DFT results

| Compound | Space group | System | Theory | Remark | Result | observed |
|---|---|---|---|---|---|---|
| ordered GaP0.75As0.25 | Cm | - | r²SCAN+D3(BJ) | - | formation energy -0.50 eV/atom | - |
| CuZnO2 | P-4m2 | +3% biaxial strain in the (001) plane | DFT (PBE) | - | volume 12.0 Å³/atom | - |
| alpha-ThSi2-type Si2Sr | - | +1.2% uniaxial strain along [001] | CHGNet 0.3.0 (machine-learned potential) | - | volume 23.3 Å³/atom | unstrained Si2Sr (I41/amd): volume = 22.63 Å³/atom (diffraction) |
| ordered Sn0.5Ge1.5SiSb4 | Pm | - | DFT (PBEsol) | - | mean distance from the Sb site to its first shell of neighbours 2.680 Å | - |
| Hf3SnTe8 | P-3m1 | - | r²SCAN+rVV10 | - | density of states within about 0.4 eV of the Fermi level 0.275 states/eV per atom | - |
| Na3S4Sb | I-43m | - | MACE-MPA-0+D3(BJ) (machine-learned potential) | - | volume 22.2 Å³/atom | Na3S4Sb (P-421c): volume = 23.39 Å³/atom (diffraction) |
| antiperovskite OPbSr3 | Pm-3m | - | DFT-LDA | - | volume 26.0 Å³/atom | volume = 27.32 Å³/atom (diffraction) |
| ordered Sn1.5Ge0.5C | P63mc | +1.5% biaxial strain in the (11-20) plane | DFT (PBEsol) | - | strain normal to the (11-20) plane -1.244 % | - |
| wurtzite BP | P63mc | - | GFN1-xTB (tight binding) | - | energy relative to the zinc blende structure 18.68 meV/atom | - |
| AlB5N6 | P3m1 | +1% uniaxial strain along [1-100] | PET-OMat-S+D3(BJ) (machine-learned potential) | - | energy relative to the unstrained cell 1.444 meV/atom; uniaxial stress, positive in tension 6.969 GPa | - |
| Ir4ScZr | F-43m | - | DFT (PBE) | - | volume 16.9 Å³/atom | - |
| Ba2TiSnO6 | Pmm2 | +1% biaxial strain in the (001) plane | DFT (PBE) | - | longest distance from Ba to its first shell of neighbours 2.985 Å; strain normal to the (001) plane -0.837 % | - |
| ordered Pb3Hg0.5Zn0.5S4 | P2/m | - | optB88-vdW | - | mean electron effective mass 0.22 m_e | - |
| Nb2WCN2 | P3m1 | +0.8% uniaxial strain along [0001] | SevenNet-0 (machine-learned potential) | - | energy relative to the unstrained cell 0.991 meV/atom; uniaxial stress, positive in tension 3.583 GPa | - |
| N3TaTiW | Cm | -0.5% uniaxial strain along [010] | DFT (PBE) | - | energy relative to the unstrained cell 0.521 meV/atom; uniaxial stress, positive in tension -2.753 GPa | - |
| AlWN2 | R-3m | - | DFT-LDA | - | density of states within about 0.2 eV of the Fermi level 0.247 states/eV per atom; mean Fermi velocity 6.863 10⁵ m/s | - |
| Br6OsRb2 | Fm-3m | - | DFT (PBEsol) | - | formation energy -1.05 eV/atom | - |
| CGePbSn | Pmm2 | - | DFT (PBE) | - | volume 24.1 Å³/atom | - |
| Ag4CuNiSn2 | P-4m2 | - | DFT (PBEsol) | - | volume 16.4 Å³/atom | - |
| SnO | - | sheet | rSCAN | doubtful: it relaxed to a cell whose proportions differ from the given one's by over 8% | electron affinity 2.81 eV | - |
| AsAuCa2 | Fm-3m | -3% biaxial strain in the (110) plane | CHGNet 0.3.0 (machine-learned potential) | - | lowest optical phonon at the zone centre (negative if imaginary) 17.81 cm⁻¹ | - |
| Ta2VNbO10 | Amm2 | at 20 GPa | MS2 | doubtful | mean electron effective mass 2.24 m_e | - |
| O5Ta2 | Pmmn | +2.25% biaxial strain in the (001) plane, other dimensions held | PET-OMat-S (machine-learned potential) | without LO-TO splitting | highest zone-center phonon frequency 885 cm-1 | - |
| AuNiSe2 | Amm2 | - | DFT (PBE) | - | computed band gap 0.00 eV | - |
| NaCl-type AsZr | - | - | PET-MAD-S 1.6 (machine-learned potential) | - | shear modulus (Hill average) 54.62 GPa; Young's modulus (Hill average) 140.2 GPa; elastic constant C11 265.4 GPa; elastic constant C12 29.06 GPa; elastic constant C44 30.67 GPa | - |
| ZB AsGa | - | -3% biaxial strain in the (001) plane | PBE0@PBE | - | computed band gap 1.59 eV | unstrained AsGa (sphalerite, F-43m): band gap = 1.43 eV (at Γ) |
| ordered Ge0.5Si0.5O2 | P-421m | +1.2% biaxial strain in the (100) plane | DFT (PBEsol) | - | computed band gap 2.63 eV | - |
| SnGeSi2O8 | P3m1 | - | SCAN | doubtful: it includes the strain energy of another functional's geometry | formation energy -2.17 eV/atom | - |
| CoFe2O4 | Fd-3m | - | PET-OMat-S (machine-learned potential) | - | volume 11.2 Å³/atom | - |
| Co2Cu | P-3m1 | - | EAM (force field) | - | volume 11.4 Å³/atom | - |
| MoNb | Pm-3m | - | AM05 | - | density of states within about 0.2 eV of the Fermi level 0.580 states/eV per atom; mean Fermi velocity 8.427 10⁵ m/s | - |
| O3SrTi | P4mm | - | GLLB-SC | - | mean electron effective mass 0.71 m_e | O3SrTi (Pm-3m): electron mass = 1.8 mₑ (roughly, a density-of-states mass, at light doping, below 9 K, from the electronic specific heat, on Nb-doped single crystals) |